r2SCAN run on Y3InO in No. 15 finished: ε2 at 3 eV excluding the intraband (Drude) term = 9.6, ε2 at 5 eV excluding the intraband (Drude) term = 6.3
r2SCAN run on Ce3Pm4YN8 in No. 166 finished: Bader volume averaged over Ce sites = 17.6 Å3, Bader volume averaged over Pm sites = 17.1 Å3, Bader volume averaged over Y sites = 13.7 Å3, Bader volume averaged over N sites = 15.5 Å3
r2SCAN run on Ag2NiO2 in No. 12 finished: Bader volume averaged over Ag sites = 16.1 Å3, Bader volume averaged over Ni sites = 7.4 Å3, Bader volume averaged over O sites = 10.1 Å3
r2SCAN run on PbCuVO4(OH) in No. 62 finished: compression modulus = 81 GPa
r2SCAN run on Sr2RhTaO6 in Fm-3m finished: formation energy = -2.74 eV atom⁻¹
r2SCAN+rVV10 shifted to the HSE06 gap run on C24H16Cu2FeI4N8 in P-1 finished: long-wavelength limit of the optical refractive index n∞ = 1.97, ε_inf = 3.88, refractive index at a wavelength of 589 nm = 2.05, birefringence in the long-wavelength limit = 0.342, 589 nm birefringence = 0.385, Abbe no. = 15
r2SCAN run on TiV2C2 in No. 166 finished: average QTAIM charge of Ti = 1.70 e, average QTAIM charge of V = 0.95 e, average QTAIM charge of C = -1.80 e
r2SCAN run on SrZnOS in No. 29 finished: formation energy = -2.02 eV atom⁻¹
r2SCAN run on Sr2Cu2SbP in No. 187 finished: cell volume per atom = 23.5 Å^3/atom
r2SCAN run on La6Ir2Pt in No. 162 finished: EFG Vzz (La) = -8.68 ×10²¹ V/m², EFG asymmetry parameter η at the La site = 0.84, La quadrupolar coupling magnitude = 43.2 MHz, highest ν_NQR(La) = 8.57 MHz
HSE06 run on Rb3Ho2YS6 in No. 12 (remark: 4f levels left out) finished: theoretical band gap = 3.23 eV
r2SCAN+SOC run on C22H30O4S2Si2 in No. 2 finished: energy separation of the spin-split valence bands = 0.00 meV, valence-band spin-splitting coefficient α = 0.00 eV Å, spin splitting ΔCB = 0.00 meV, conduction-band spin-splitting constant α = 0.00 eV Å
r2SCAN+rVV10 run on Ag2BiAlSe4 in Pmn21 finished: elastic stiffness constant C11 = 101 GPa, elastic stiffness constant C12 = 46.1 GPa, elastic stiffness constant C13 = 45.1 GPa, elastic stiffness constant C22 = 44.7 GPa, elastic stiffness constant C23 = 22.0 GPa, elastic stiffness constant C33 = 58.7 GPa
r2SCAN+rVV10 run on Rb3La2InS6 in No. 12 finished: energy separation between the two highest valence bands = 0.00 eV
HSE06 run on NaSrMnBr5 in No. 15 finished: maximum absolute site-projected moment within Mn spheres = 4.43 μB
r2SCAN run on Sc6PdAs2S3 in No. 12 finished: formation energy = -1.69 eV atom⁻¹
r2SCAN+rVV10 run on C13H11ClN2O2 in No. 2 finished: EFG Vzz (Cl) = 34.5 ×10²¹ V/m², EFG asymmetry parameter η at the Cl site = 0.17, Cl quadrupolar coupling magnitude = 68.1 MHz, highest ν_NQR(Cl) = 34.2 MHz
r2SCAN run on Sr2GaRhO5 in No. 36 finished: EFG Vzz (Ga) = 6.37 ×10²¹ V/m², EFG asymmetry parameter η at the Ga site = 0.91, Ga quadrupolar coupling magnitude = 26.3 MHz, highest ν_NQR(Ga) = 14.9 MHz, EFG Vzz (Rh) = -2.50 ×10²¹ V/m², EFG asymmetry parameter η at the Rh site = 0.42
r2SCAN run on β-YbPdSn finished: ε2 at 3 eV excluding the intraband (Drude) term = 9.7, ε2 at 5 eV excluding the intraband (Drude) term = 7.2
r2SCAN run on Hf6PdSe2 in No. 189 finished: CIELAB lightness = 80, colour parameter a* = -2, yellowness (b*) = 6, chroma in the CIE L*a*b* colour space = 6
r2SCAN run on Fe5Ni6Cu in No. 65 finished: saturation magnetization = 1.64 T, spin polarisation P(EF) = -55 %
r2SCAN+rVV10 shifted to the HSE06 gap run on CsBePuS3 in No. 11 finished: long-wavelength limit of the optical refractive index n∞ = 2.11, ε_inf = 4.44, refractive index at a wavelength of 589 nm = 2.27, birefringence in the long-wavelength limit = 0.237, 589 nm birefringence = 0.433, E_onset (direct absorption, α = 1/μm) = 2.30 eV
r2SCAN run on Sc2HfCu3 in No. 65 finished: average QTAIM charge of Sc = 1.50 e, average QTAIM charge of Hf = 1.36 e, average QTAIM charge of Cu = -1.46 e
r2SCAN run on Sr2AgGa2 in No. 12 finished: number of 4d electrons per silver atom in filled states = 9.8, centre of gravity of the occupied Ag 4d states with respect to the Fermi energy = -4.89 eV, number of 4s electrons per gallium atom in filled states = 1.5, centre of gravity of the occupied Ga 4s states with respect to the Fermi energy = -5.96 eV, number of 4p electrons per gallium atom in filled states = 2.9, centre of gravity of the occupied Ga 4p states with respect to the Fermi energy = -1.53 eV
r2SCAN+rVV10 run on CsGdMgSe3 in No. 63 finished: Gd quadrupolar coupling magnitude = 243 MHz, highest ν_NQR(Gd) = 126 MHz, EFG Vzz (Mg) = -1.28 ×10²¹ V/m², EFG asymmetry parameter η at the Mg site = 0.22, Mg quadrupolar coupling magnitude = 6.17 MHz, highest ν_NQR(Mg) = 1.83 MHz
r2SCAN run on Sr2ScAsO6 in No. 225 finished: band gap pressure coefficient = 52.1 meV/GPa, theoretical band gap volume deformation potential = -8.99 eV, theoretical hydrostatic deformation potential of the lowest direct gap (dE/d ln V) = -9.14 eV, bulk modulus of elasticity = 172 GPa
r2SCAN+U run on calcite-type VBO3 in No. 167 finished: formation energy = -2.64 eV atom⁻¹
r2SCAN run on Y3Pt12Sn in No. 123 finished: EFG Vzz (Sn) = -1.35 ×10²¹ V/m², EFG asymmetry parameter η at the Sn site = 0.00
r2SCAN run on CaPt2Al3 in No. 12 finished: real permittivity ε′ at 633 nm = -12, imaginary part of the dielectric constant at a wavelength of 633 nm = 14
r2SCAN run on Zr2Mo3Si4 in No. 62 finished: N(EF) = 0.51 per eV per atom
GW (G0W0 from r2SCAN) run on In4Sn3O12 in No. 1 finished: theoretical minimum direct band gap = 3.07 eV, renormalisation factor Z at the valence-band maximum = 0.76, quasiparticle renormalization factor Z at the CBM = 0.83, theoretical band-gap energy (incl. SOC) = 3.03 eV, theoretical direct band gap with SOC = 3.07 eV; vs measured: In4Sn3O12 (R-3): optical gap 3.5 eV (rough estimate from transmission spectrum, degenerate n-type sputtered film, optical transmission); In4Sn3O12 (alloy, R-3): optical gap 3.8 eV (film, UV absorption edge)
r2SCAN+rVV10 run on Tl3Ac2BiS6 in C2/m finished: number of 6d electrons per actinium atom in filled states = 1.8, number of 5f electrons per actinium atom in filled states = 0.5, mean energy of the filled actinium 5f states measured from the valence band edge = -3.16 eV, number of 3p electrons per sulfur atom in filled states = 4.6, mean energy of the filled sulfur 3p states measured from the valence band edge = -2.00 eV